Computed values

α-cristobalite silicon dioxide (P41212) / PET-OMAD-S (machine-learned potential) / volume: 15 Å³/atom [experiment: volume 14.40 Å³/atom (338 K, diffraction)]
zinc-blende CdTe (F-43m), +2.4% uniaxial strain along [110] / PBE+D4 / strain energy Es: 2.002 meV per atom / σ_uniaxial (tensile > 0): 0.821 GPa
wurtzite ZnTe (P63mc), +0.8% uniaxial strain along [0001] / bond-order (force field) / strain energy Es: 0.377 meV per atom / σ_uniaxial (tensile > 0): 0.559 GPa
beryllium (Be) (P63/mmc), under 4.5 GPa pressure / PBE / DOS within ~0.2 eV of EF: 0.058 states/eV per atom